First-principles data

| compound | space group | system | experiment | theory | remark | result |
|---|---|---|---|---|---|---|
| AlSi2NbO8 | I-4m2 | - | - | MACE-MPA-0+D3(BJ) (machine-learned potential) | - | volume 9.9 Å³/atom |
| B20 RuSi | - | - | - | PET-MAD-S 1.6 (machine-learned potential) | - | bulk modulus 164 GPa |
| O8 Si2 Ti1 Zr1 | P3 | - | - | DFT-PBE | - | volume 19.8 Å³/atom |
| C5 Si4 Sn1 | P3m1 | - | - | GLLB-SC | - | hole mass (harmonic mean over directions) 0.662 m_e |
| Cd1 Mg2 O3 | P3̄m1 | - | - | MACE-MPA-0 (machine-learned potential) | - | energy of formation -2.23 eV/atom |
| Ge2 Ni1 Pt1 | Pmc2₁ | - | - | DFT-PBE | - | lattice constant a 3.598 Å; lattice constant b 6.061 Å; lattice constant c 5.610 Å; density 10.83 g/cm³; mean distance to the nearest neighbour 2.426 Å; shortest distance from Pt to its first shell of neighbours 2.470 Å |
| Ge1 Na6 Te1 | P6̄m2 | - | - | PET-OMat-S (machine-learned potential) | without LO-TO splitting | top optical phonon 184 cm-1 |
| Zn3Sb2 | Pn-3m | at 1.5 GPa | - | DFT-PBEsol | doubtful | density of states within about 0.2 eV of the Fermi level 0.241 states/eV per atom |
| WMoSe2Te2 | P3m1 | +2% biaxial strain in the (0001) plane | - | optB88-vdW | - | volume 25.1 Å³/atom |
| Nb1 P1 | I4₁md | - | C11 350 GPa (tetragonal non-centrosymmetric, single crystal, 77 K, ultrasound pulse-echo), C33 270 GPa (tetragonal non-centrosymmetric, single crystal, 77 K, ultrasound pulse-echo) | RPBE | - | shear modulus (Hill average) 104.6 GPa; Young's modulus (Hill average) 262.8 GPa; elastic constant C11 313.3 GPa; elastic constant C12 144.1 GPa; elastic constant C13 117.1 GPa; elastic constant C33 252.5 GPa |
| TaRhCo2 | P4/mmm | -0.75% biaxial strain in the (100) plane | - | PET-OMat-S (machine-learned potential) | - | volume 12.9 Å³/atom |
| LiGaBr4 | Cmmm | - | - | PBE0 | - | calculated band gap 2.98 eV |
| In2 N1 P1 Sr4 | Amm2 | +2% [100] uniaxial strain | - | PET-OMAD-S (machine-learned potential) | - | volume 29.3 Å³/atom |
| AlCu | Pmmn | +3.6% biaxial strain in the (010) plane | - | DFT-PBEsol | - | density of states within about 0.2 eV of the Fermi level 0.289 states/eV per atom; mean Fermi velocity 8.343 10⁵ m/s |
| Fe1 Mo1 P1 Pb1 | Pm | - | - | DFT-PBE | - | net moment 0.24 μB/atom |
| Mo3 S8 W1 | P6̄m2 | biaxial ε_∥ = +2%, (0001) plane | - | PBE+D3(BJ) | - | lowest optical phonon at the zone centre (negative if imaginary) 21.36 cm⁻¹; mean electronic relative permittivity 12.81; long-wavelength refractive index (mean over directions) 3.579 |
| As1 In5 P4 | R3m | (0001) in-plane biaxial strain of +3%, no out-of-plane cell relaxation | - | MACE-MPA-0 (machine-learned potential) | - | energy relative to the unstrained cell 22.14 meV/atom; mean in-plane stress, positive in tension 4.044 GPa |
| LaIrGe3 | I4mm | at 6 GPa | - | DFT-PBE | - | lowest optical phonon at the zone centre (negative if imaginary) 95.38 cm⁻¹ |
| Ca1 Fe1 O4 Sr2 | Pmmm | - | - | SevenNet-0 (machine-learned potential) | - | lowest optical phonon at the zone centre (negative if imaginary) -196.2 cm⁻¹ |
| KScFe2O4 | P4/mmm | - | - | DFT-PBE | - | density 4.192 g/cm³; mean distance to the nearest neighbour 2.092 Å; lattice constant a 3.826 Å; lattice constant c 7.027 Å; mean distance from the K site to its 8 nearest neighbours 2.886 Å |
| hexagonal Ni₃Sn | - | - | volume 12.89 Å³/atom (diffraction) | PET-OMAD-S (machine-learned potential) | - | volume 12.4 Å³/atom |
| C1 Ge1 Si1 Ti1 | P3m1 | - | - | vdW-DF-cx | doubtful: it includes the strain energy of another functional's geometry | energy of formation -0.01 eV/atom |
| C54 TiSi₂ | - | - | - | DFT (r2SCAN) | - | density of states within about 0.2 eV of the Fermi level 0.343 states/eV per atom |
| Ge1 Si3 | P3m1 | - | - | DFT-PBE | - | mean electron mass 0.28 m_e |
| Heusler TmAu₂In | - | - | - | PBE+U | - | density of states within about 0.2 eV of the Fermi level 0.421 states/eV per atom; mean Fermi velocity 8.889 10⁵ m/s; spin polarisation near the Fermi level -3.56 %; largest spin moment on one atom 1.035 μB |
| Sn2SiGeTe8 | Pmmm | - | - | DFT-PBEsol | - | density of states within about 0.4 eV of the Fermi level 0.761 states/eV per atom |
| Fe2 Ni8 Pd1 Pt1 | P2/m | biaxial ε_∥ = +2%, (001) plane | - | DFT-PBE | - | volume 12.2 Å³/atom |
| Cu1 Ta1 | P4/mmm | - | - | DFT-PBE | - | density 13.37 g/cm³; mean distance to the nearest neighbour 2.770 Å; lattice constant a 2.800 Å; lattice constant c 3.874 Å; mean distance from the Ta site to its 12 nearest neighbours 2.780 Å |
| Au1 K1 Li2 O2 | I4mm | - | - | DFT-PBE | - | calculated band gap 2.68 eV |
| Ge3 Si5 | Cm | - | - | DFT-PBEsol | - | mean electron mass 0.27 m_e |
| Ir6 Mo1 Nb1 | P6̄m2 | - | - | DFT-PBEsol | - | volume 14.4 Å³/atom |
| Al2 As1 Ga1 In1 P3 | Amm2 | Amm2 atomic arrangement with 50% mixed pairs | - | DFT (r2SCAN) | doubtful: it includes the strain energy of another functional's geometry | energy relative to the Pmm2 order 14.10 meV/atom |